We ran r²SCAN on Tl2Ho6C in No. 225 (remark: 4f moments left out; the magnetic order is undecided) and found that its largest atomic moment is 0.05 μB, its magnetisation is 0.04 T and its size of the spin polarisation at Fermi level is 9 %.
When Cu2MgSnS4 in I-42m is calculated with strained cells' stresses (r2SCAN+rVV10), the longitudinal modulus, as AMSET was given it is 109 GPa.
When FeSc6Te2 in No. 189 is calculated with r²SCAN, the largest atomic moment is 2.39 μB, the magnetisation is 0.13 T, the size of the spin polarisation at Fermi level is 3 % and the lead of parallel spins over the best other order is 15 meV per magnetic atom.
We ran r²SCAN on Ga2InTe3 in No. 12 and found that its density is 5.17 g/cm³, its energy above competing phases is 18 meV/atom and its cohesive energy is 2.92 eV/atom.
When beta-TaON in P21/c is calculated with HSE06, the theoretical least direct gap is 3.37 eV. When it is measured, the smallest direct gap is 2.67 eV (powder, optical).
When Ti2ON in No. 123 is calculated with r²SCAN, the density is 5.46 g/cm³, the energy above competing phases is 129 meV/atom, the cohesive energy is 6.48 eV/atom and the states at Fermi level is 0.52 per eV per atom.
We ran r²SCAN on Sc3SiC in No. 221 and found that its root-mean-square Fermi velocity is 3.71 10⁵ m/s, its plasma frequency along a is 3.15 eV, its plasma frequency along b is 3.15 eV and its plasma frequency along c is 3.15 eV.
When SnCd2GeP4 in No. 82 (temperature: 300, mass of: Cd, mass: 24.3) is calculated with Boltzmann equation in r2SCAN, with Cd's mass set to 24.3, the share of the lattice thermal conductivity that is tunnelling between modes at 300 K by the Boltzmann equation in r2SCAN, with one element's mass changed is 0.68 %, the share of the heat-carrying phonons' scattering that is by four-phonon collisions at 300 K by the Boltzmann equation in r2SCAN, with one element's mass changed is 8.5 %, the free path beyond which half of the heat is carried at 300 K by the Boltzmann equation in r2SCAN, with one element's mass changed is 259.0 nm, the lattice thermal conductivity along a at 300 K by the Boltzmann equation in r2SCAN, with one element's mass changed is 18.44 W/(m K), the lattice thermal conductivity along b at 300 K by the Boltzmann equation in r2SCAN, with one element's mass changed is 18.44 W/(m K) and the lattice thermal conductivity along c at 300 K by the Boltzmann equation in r2SCAN, with one element's mass changed is 18.66 W/(m K).
When Tl5PbBi2 in Pbam is calculated with r2SCAN+rVV10, the volume is 30 Å³/atom.
When InZnAgSe3 in No. 8 is calculated with r²SCAN, the lattice thermal conductivity in its best direction at 300 K by the Boltzmann equation in r2SCAN is 2.12 W/(m K).
We ran r²SCAN on the (112) surface of NbRhGe in Pnma and found that its surface energy is 2.0 J/m2.
We ran r2SCAN, for the best-conducting or the mean polarisation on Ni2Li2Si in No. 166 (remark: above a zero of ε1 at 4.36 eV that is too damped to count) and found that its energy of the lowest plasmon for the best-conducting or the mean polarisation is 16.94 eV.